{"formula": "PbGe₄", "sg": "I-4m2", "case": "under biaxial strain of +3.6% in the (001) plane", "xc": "SevenNet-l3i5 (machine-learned potential)", "volume [Å³ per atom]": 28.2}
{"formula": "CuBiS₂", "sg": "Pnma", "case": "under biaxial strain of +3.6% in the (001) plane", "xc": "PET-OMat-S (machine-learned potential)", "volume [Å³ per atom]": 23.0, "measured": "unstrained CuBiS2 (Pnma): volume = 21.85 Å³/atom (diffraction)"}
{"formula": "Ta₂VMoP₄", "sg": "Pm", "case": "under uniaxial strain of +2% in the [010] direction", "xc": "PBE", "volume [Å³ per atom]": 15.4}
{"formula": "Cu₃Co₂Ni₃", "sg": "P-4m2", "xc": "PET-OMat-S (machine-learned potential)", "volume [Å³ per atom]": 11.2}